{"formula": "KLaAs", "sg": "Imm2", "xc": "DFT (r2SCAN)", "average volume per atom [Å3/atom]": 31.5}
{"formula": "Sb2Ga3As5", "sg": "Imm2", "xc": "hybrid DFT (HSE06)", "average volume per atom [Å3/atom]": 27.9}
{"formula": "Sc5SiSeS3", "sg": "Cm", "case": "-2.4% biaxial strain in the (010) plane", "xc": "DFT (PBEsol)", "average volume per atom [Å3/atom]": 17.4}
{"formula": "rhombohedral C3H12AlN", "sg": "#160", "xc": "rVV10", "remark": "doubtful", "average volume per atom [Å3/atom]": 9.2}
{"formula": "orthorhombic PtNiGe4", "sg": "#18", "xc": "hybrid DFT (HSE06)", "average volume per atom [Å3/atom]": 16.5}
{"formula": "tetragonal Ag6Rh", "sg": "#139", "xc": "DFT (PBEsol)", "average volume per atom [Å3/atom]": 16.1}
{"formula": "cubic PuSi3", "sg": "#221", "xc": "DFT (r2SCAN)", "remark": "not the ground state", "average volume per atom [Å3/atom]": 16.4}
{"formula": "monoclinic Pt4VSe10", "sg": "#12", "xc": "rev-vdW-DF2", "average volume per atom [Å3/atom]": 20.7}
{"formula": "rhombohedral lutetium(III) sulfide", "sg": "#166", "case": "ε_biax = -1% in the (0001) plane", "xc": "rev-vdW-DF2", "average volume per atom [Å3/atom]": 24.5}
{"formula": "orthorhombic GaSr4Si3", "sg": "#25", "case": "uniaxially strained by +0.5% along [001]", "xc": "DFT (PBEsol)", "average volume per atom [Å3/atom]": 27.7}
{"formula": "NbPt3S8", "sg": "P-3m1", "xc": "GFN1-xTB (tight binding)", "remark": "doubtful: it relaxed to a cell whose proportions differ from the given one's by over 8%", "average volume per atom [Å3/atom]": 16.4}
{"formula": "rhombohedral Zn3Hg2S2Te3", "sg": "#160", "case": "uniaxially strained by -1.5% along [1-100]", "xc": "MACE-MPA-0 (machine-learned potential)", "average volume per atom [Å3/atom]": 28.5}
{"formula": "rhombohedral GaInSc2O6", "sg": "#148", "case": "R-3 ordering, 67% unlike pairs", "xc": "DFT (r2SCAN)", "average volume per atom [Å3/atom]": 12.1}
{"formula": "hexagonal niobium dicarbide", "sg": "#191", "xc": "DFT (LDA)", "average volume per atom [Å3/atom]": 8.5}
{"formula": "monoclinic Ti3SrO7", "sg": "#11", "case": "uniaxially strained by +2% along [100]", "xc": "DFT (r2SCAN)", "average volume per atom [Å3/atom]": 12.3}
{"formula": "trigonal CrWSi4C6", "sg": "#156", "xc": "SevenNet-l3i5 (machine-learned potential)", "average volume per atom [Å3/atom]": 11.0}
{"formula": "ScPt2Co", "sg": "P4/mmm", "xc": "vdW-DF2", "average volume per atom [Å3/atom]": 16.5}
{"formula": "rhombohedral zinc cyanamide", "sg": "#166", "case": "uniaxially strained by -2% along [1-100]", "xc": "vdW-DF2", "average volume per atom [Å3/atom]": 11.6, "measured": "unstrained ZnCN2 (I-42d): volume = 13.16 Å³/atom (293 K, diffraction)"}
{"formula": "cubic ZnPb3Se4", "sg": "#215", "xc": "DFT (LDA)", "average volume per atom [Å3/atom]": 32.8}
{"formula": "BaSrScNbO6", "sg": "R3", "xc": "SevenNet-0 (machine-learned potential)", "average volume per atom [Å3/atom]": 14.0}
{"formula": "tetragonal CuAg2NTe4", "sg": "#82", "xc": "MACE-MPA-0 (machine-learned potential)", "average volume per atom [Å3/atom]": 26.4}
{"formula": "trigonal VSn2SSe5", "sg": "#156", "xc": "rev-vdW-DF2", "average volume per atom [Å3/atom]": 23.7}
{"formula": "hexagonal CoTi3Hf3SeS", "sg": "#174", "xc": "DFT (r2SCAN)", "average volume per atom [Å3/atom]": 16.3}
{"formula": "NiFe", "sg": "Pm-3m", "xc": "DFT (LDA)", "average volume per atom [Å3/atom]": 10.6, "measured": "NiFe (P4/mmm): volume = 11.49 Å³/atom (diffraction)"}
{"formula": "rhombohedral Pt3PdNb6Ta6", "sg": "#146", "xc": "DFT (PBEsol)", "average volume per atom [Å3/atom]": 16.9}
{"formula": "monoclinic VMoReSe5Te", "sg": "#8", "xc": "rev-vdW-DF2", "average volume per atom [Å3/atom]": 21.2}
{"formula": "tetragonal AlNaSe2", "sg": "#122", "case": "uniaxially strained by +0.8% along [110]", "xc": "PET-OMat-S+D3(BJ) (machine-learned potential)", "average volume per atom [Å3/atom]": 25.2, "measured": "unstrained AlNaSe2 (C2/c): volume = 24.88 Å³/atom (diffraction)"}
{"formula": "PtCo3Al4", "sg": "Im-3m", "xc": "DFT (r2SCAN)", "average volume per atom [Å3/atom]": 12.3}
{"formula": "monoclinic selenium", "sg": "#15", "case": "ε_biax = +0.5% in the (001) plane", "xc": "r2SCAN+D3(BJ)", "average volume per atom [Å3/atom]": 29.6, "measured": "unstrained Se (P21/c): volume = 28.47 Å³/atom (173 K, diffraction)"}
{"formula": "trigonal ZnHg2S3", "sg": "#164", "xc": "PET-OMAD-S (machine-learned potential)", "average volume per atom [Å3/atom]": 18.7}
{"formula": "tetragonal RhTi2", "sg": "#139", "case": "uniaxially strained by -3% along [001]", "xc": "hybrid DFT (HSE06)", "average volume per atom [Å3/atom]": 14.8}
{"formula": "tetragonal LaCaSe2", "sg": "#123", "case": "ε_biax = +1.5% in the (001) plane", "xc": "PET-MAD-S 1.6 (machine-learned potential)", "average volume per atom [Å3/atom]": 28.1}